In the lab, BrCu (F-43m) shows a band gap of 2.98 eV (zincblende). With MS2, we obtain for γ-BrCu a computed Eg^dir of 0.64 eV.
In experiments on CuGeLa3Se7 (P63), the band gap is 2.0 eV (hexagonal, approximate value). With DD-r2SCANH with spin-orbit coupling, we obtain for hexagonal CuGeLa₃Se₇ in #173 (r2SCAN+rVV10 optimized structure) a computed Eg^dir of 2.25 eV.
As measured, GaTe (C2/m) has a band gap of 1.66 eV (monoclinic layered, photoluminescence). With LC-ωPBE, we obtain for monoclinic GaTe (r2SCAN+rVV10 optimized structure) a computed Eg^dir of 5.89 eV.
As measured, I3Sb (R-3) has a band gap of 2.3 eV. With AM05, we obtain for rhombohedral I₃Sb in #148 (remark: it relaxed far from the starting structure) a computed Eg^dir of 2.38 eV.